{"formula": "cubic PtFe", "sg": "Pm-3m", "xc": "r²SCAN", "remark": "not the ground state", "volume [Å3/atom]": 14.2, "experimental value": "PtFe (P4/mmm): volume 13.80 Å³/atom (diffraction)"}
{"formula": "tetragonal Pb2Fe2LaCe", "sg": "P4mm", "xc": "PET-OMat-S (machine-learned potential)", "remark": "without LO-TO splitting", "ω_max(Γ) [1/cm]": 173}
{"formula": "L11 CuPt", "sg": "R-3m", "case": "(0001) plane strained biaxially by +1%", "xc": "MS2", "near-Fermi-level density of states (DOS, window half-width ≈ 0.2 eV) [states/eV per atom]": 0.481, "average band velocity magnitude at E_F [10⁵ m/s]": 6.722}
{"formula": "In3GaO6", "sg": "R3", "xc": "PET-OMat-S (machine-learned potential)", "volume [Å3/atom]": 12.4}